When WZ AlAs is calculated with MS2, the volume per atom is 23.0 Å3/atom. As measured, AlAs (F-43m) has a volume of 22.67 Å³/atom (diffraction).
When Ge3Si2C in Imm2, no. 44 (+3% [001] uniaxial strain, lateral dimensions fixed) is calculated with LDA, the average DOS within approximately ±0.2 eV of the Fermi level is 0.073 states/eV per atom and the uniaxial stress σ (positive in tension) is 4.977 GPa.
When MgZnO2 in R-3m is calculated with GGA-PBEsol, the volume per atom is 9.5 Å3/atom.
We ran r²SCAN on ordered HgS0.5Te0.5 in Pmmn, no. 59 and found that its average DOS within approximately ±0.2 eV of the Fermi level is 0.394 states/eV per atom.